First-principles data

carbon dioxide phase I by rev-vdW-DF2 → volume per atom 14.2 Å³ per atom [measured: volume 14.82 Å³/atom (150 K, diffraction)]
Pb2Zn2SeTe3 (space group P-4m2) by WC (remark: doubtful: it includes the strain energy of another functional's geometry) → E_f -0.23 eV atom⁻¹
Pb6Zn4Se4TeS5 (space group Pm), on the lattice of Pb6Sn4Se4TeS5 by HSE → calculated band-gap energy 1.40 eV
SrNiSeO6 (space group P312), on the lattice of SrNiTeO6 by GGA-PBEsol → C33 110.6 GPa, C44 36.22 GPa, Poisson's ratio (Hill) 0.244, isotropic aggregate VP 5.703 km s⁻¹, polycrystalline transverse sound velocity 3.321 km s⁻¹, Debye characteristic temperature from elastic data 464.2 K
MnCo2InN (space group P4/mmm), +1.6% uniaxial strain along [001] by r²SCAN → density of states within about 0.2 eV of the Fermi energy 0.468 states/eV per atom, spin polarization near the Fermi level -53.63 %, maximum site-projected spin moment 3.365 μ_B
Ni2Si (dinickel silicide) (space group Pnma), -0.75% biaxial strain in the (100) plane by r2SCAN+rVV10 → calculated band-gap energy 0.00 eV [measured: unstrained Ni2Si (Pnma): band gap 0 eV (metallic, no gap)]
Co2AlGa2 (space group P-3m1) by HSE → calculated band-gap energy 0.00 eV
Pt2RhCo4Ni (space group P4/mmm) by rVV10 → incompressibility 205 GPa
C6H12N2PdS4 (space group P-1), at 3 GPa by rev-vdW-DF2 → calculated minimum direct band gap 2.217 eV
Pb3CdTe4 (space group R-3m) by GGA-PBEsol (remark: doubtful: the gap is so narrow that the bands may be inverted) → CBM effective mass 0.13 m₀
AlB2-type zirconium diboride, +2% uniaxial strain along [0001] by r²SCAN → cell length a 3.155 Å, c 3.623 Å, crystallographic density Dx 5.998 g cm⁻³, avg. NN distance rNN 2.071 Å, minimum first-shell coordination distance d_min of Zr 2.569 Å, distance from zirconium to the furthest atom in its first coordination sphere 2.569 Å [measured: unstrained ZrB2 (P6/mmm): a = 3.167, c = 3.529 Å, density 6.09 g/cm³ (X-ray density)]
Ba4GeBr10 (space group I4/m) by r²SCAN → volume per atom 36.2 Å³ per atom
C3H5Br5NNb (space group Pna21) by PET-MAD-S 1.6+D3(BJ) (machine-learned potential) → GH 4.01 GPa, VRH-averaged elastic modulus E 10.39 GPa, Poisson's ratio (Hill) 0.294
CeNF (space group R-3m), on the lattice of ThNF by sX-LDA → calculated band-gap energy 2.14 eV
Mn2FePtNi4Pd4 (space group P1) by GGA-PBEsol → volume per atom 12.8 Å³ per atom
La2FeCoO6 (space group R-3) by SOGGA → maximum site-projected spin moment 3.534 μ_B, median of the optical transition energies 1.182 eV
Ba3As2S8 (space group P-3m1), -1.5% biaxial strain in the (0001) plane by HSE → calculated minimum direct band gap 2.224 eV, direction-averaged hole mass mh (harmonic mean) 0.690 m₀, median of the optical transition energies 7.318 eV
Zr2Nb2B3 (space group C2/m) by GGA-PBEsol → Debye characteristic temperature from elastic data 517.4 K
SrIr2P2 (space group I4/mmm), -1.5% uniaxial strain along [110] by r²SCAN → density of states within about 0.2 eV of the Fermi energy 0.378 states/eV per atom, E(ε) − E(0) 3.920 meV per atom, tension-positive uniaxial stress -4.648 GPa
TiRh (space group P4/mmm), -1.5% uniaxial strain along [001] by LDA (remark: doubtful: the average over energy may be far from the value at the Fermi level itself, and can even change the other way) → density of states within about 0.2 eV of the Fermi energy 1.245 states/eV per atom
B20 MnSi (space group P213) by GGA-PBEsol → volume per atom 11.3 Å³ per atom [measured: volume 11.82 Å³/atom (diffraction)]
Na4ZnBi2 (space group R-3m) by GGA-PBEsol → volume per atom 33.4 Å³ per atom
In3Ga5Se5S3 (space group P3m1), at 0.5 GPa by rev-vdW-DF2 → CBM effective mass 0.10 m₀
Ba5SrLa2Cd8 (space group I4/mmm) by PET-MAD-S 1.6 (machine-learned potential) → incompressibility 29 GPa
Li3SbO4 (space group I4/mmm) by vdW-DF2 → softest optical mode frequency at q = 0 (negative if unstable) -82.03 1/cm
tetragonal calcium titanate perovskite, +2.4% uniaxial strain along [100], other dimensions held by r²SCAN (remark: doubtful) → direction-averaged hole mass mh (harmonic mean) 1.879 m₀
Rb4OsO4 (space group C2/m) by LDA → maximum site-projected spin moment 1.239 μ_B
CsScHgF6 (space group P312) by GGA-PBEsol → calculated minimum direct band gap 3.331 eV
Li2MgCdAs2 (space group P-4m2) by GGA-PBEsol (remark: without LO-TO splitting) → highest optical phonon frequency at Γ 373 1/cm
Y3CoAl3Si2 (space group P-62m), +4.5% shear strain between [0001] and [1-100] by LDA → density of states within about 0.2 eV of the Fermi energy 0.293 states/eV per atom
YTiTaO6 (space group P-31c) by GGA-PBEsol (remark: doubtful) → direction-averaged hole mass mh (harmonic mean) 1.746 m₀
Pt5S3Se6Te (space group P3m1), +1.5% biaxial strain in the (0001) plane by r2SCAN+D3(BJ) → cell length a 3.769 Å, c 24.83 Å, crystallographic density Dx 9.096 g cm⁻³, avg. NN distance rNN 2.502 Å, minimum first-shell coordination distance d_min of S 2.456 Å, distance from sulfur to the furthest atom in its first coordination sphere 2.478 Å